Calculated properties

At the DD-RSH-CAM level, wolframite-type MoMgO4 (P2/c) shows a calculated band gap of 4.93 eV. Experimentally, MoMgO4 (C2/m) has a band gap of 4.97 eV (single crystal, optical absorption edge).
According to HSE06, a Ga-for-Sn substitution (Ga_{Sn}) in Sn2Rh (I4/mcm) (1 of 16 replaced) has an energy of substitution of -0.04 eV.
According to PBEsol, Co2Al5 (P63/mmc) has a density of states within about 0.4 eV of the Fermi energy of 0.284 states/eV per atom.
At the mTASK level, a sheet of In2S3 (Cm) (3 layers) shows a hole conductivity effective mass (directional harmonic mean) of 0.826 mₑ.
According to r²SCAN, neutral O in an interstitial position (O_{i}) in Zn11NiHf (P-1) (26-atom supercell, elemental reference states) has a ΔE_f of -1.57 eV.
According to PBEsol, GaCo2Fe3 (C2/m) has a density of states within about 0.4 eV of the Fermi energy of 0.859 states/eV per atom, a spin polarisation near the Fermi level of -37.72 % and a highest spin moment of any atom of 2.431 μB.
At the HSEsol level, Ni7Ca3Ge2 (R-3m) shows a calculated band gap of 0.00 eV.
At the r²SCAN level, an In-for-Zn substitution (In_{Zn}) in Zn2Sr (P6/mmm) (1 of 24 replaced) shows a density of states within about 0.4 eV of the Fermi energy of 0.660 states/eV per atom.